Computed values

VWCu2 (Cmmm) by HISS+SOC → calculated bandgap energy 0.0 eV
Be1 Hg1 S3 Zn1 (#44), under biaxial strain of +1.5% in the (100) plane, other dimensions fixed by ωB97X → calculated bandgap energy 7.0 eV
Bi2 Ga5 P1 Sb2 (#160) by HSE12s → calculated bandgap energy 0.0 eV
Nb1 O4 Sc1 (#12) by DFT-r2SCAN → calculated bandgap energy 3.7 eV; vs experiment: Nb1 O4 Sc1 (monoclinic wolframite-type, P2/c): band gap = 4.8 eV (powder, UV-vis diffuse reflectance)
Br6 K2 La1 Rb1 (#146), +1% (0001) biaxial strain by N12 → calculated bandgap energy 3.2 eV
Pd1 Pt1 Ta2 (#38) by WC → calculated bandgap energy 0.0 eV
MgGa2SiN4 (I-42m), at 3 GPa by evGW0@r²SCAN → calculated bandgap energy 4.9 eV
Al1 Li2 S3 Se1 Y1 (#6) by evGW0@r²SCAN → calculated bandgap energy 2.7 eV
Pt1 Se4 Ti1 (#164) by r²SCAN+D3(BJ) → calculated bandgap energy 0.0 eV
Ga1 Li1 S1 Te1 (#9) by r²SCAN0 → calculated bandgap energy 4.0 eV
Ir1 Rh5 V2 (#139) by DFT-HSE06 → calculated bandgap energy 0.0 eV
In3Ga2P4As (Imm2), -0.5% biaxial strain in the (001) plane by DFT-HSE06 → calculated bandgap energy 1.4 eV
SrCdBiF (P4/nmm), +2% uniaxial strain along [110], other dimensions held by DFT-HSE06 → calculated bandgap energy 0.8 eV
Ga7P3As2Sb2 (R3m) by B3LYP → calculated bandgap energy 0.5 eV
Mg1 S2 (#205) by LMBJ → calculated bandgap energy 3.5 eV
Ag2 Ca1 Se4 Sn1 (#121) by HISS → calculated bandgap energy 2.0 eV
La1 Ru2 Sn2 Sr1 (#99) by DFT-r2SCAN → calculated bandgap energy 0.0 eV
Mg3 Se2 Te3 Zn2 (#160), under biaxial strain of +3% in the (10-10) plane, other dimensions fixed by DD-RSH-CAM → calculated bandgap energy 2.1 eV
TaRh2Al3 (P4mm) by DFT (LDA) → calculated bandgap energy 0.0 eV
Nb1 O4 Y1 (#12) by N12-SX → calculated bandgap energy 5.1 eV; vs experiment: Nb1 O4 Y1 (monoclinic fergusonite, C2/c): band gap = 4.55 eV (powder, UV-vis diffuse reflectance)
Ir1 Nb1 (#63) by mTASK → calculated bandgap energy 0.0 eV; vs experiment: Ir1 Nb1 (phase not stated): band gap = 0 eV (a metal, no gap)
Al3 Ga1 Ru6 W2 (#107) by DFT-PBEsol → calculated bandgap energy 0.0 eV
La2 Ni1 Si3 (#25) by MS-PBEl → calculated bandgap energy 0.0 eV
MgGeSe2 (R-3m) by TASK → calculated bandgap energy 1.6 eV